Simulation summary

## CsTlGa2I8 (P-3)
r²SCAN+rVV10 results
volume: 44.3 Å³ per atom

## TlY(AsO<sub>4</sub>)<sub>2</sub> (I-4m2)
DFT-r2SCAN results
volume: 13.1 Å³ per atom

## CaAg4Ga2 (R-3m)
DFT-r2SCAN results
volume: 19.7 Å³ per atom

## CdNpO4 (Cmmm)
r²SCAN+U results
volume: 14.1 Å³ per atom

## ordered Rb0.5Li1.5Te (C2/m)
r²SCAN+rVV10 results
volume: 28.2 Å³ per atom

## Ca<sub>4</sub>In<sub>3</sub>Sn (P4/mmm)
DFT-r2SCAN results
volume: 28.3 Å³ per atom

## C2H2AgN3 (P-1)
r²SCAN+rVV10 results
volume: 11.5 Å³ per atom
measured: volume = 12.23 Å³/atom (293 K, diffraction)

## La<sub>2</sub>Ni<sub>5</sub>B<sub>4</sub> (C2/m)
DFT-r2SCAN results
volume: 12.6 Å³ per atom
measured: volume = 12.73 Å³/atom (diffraction)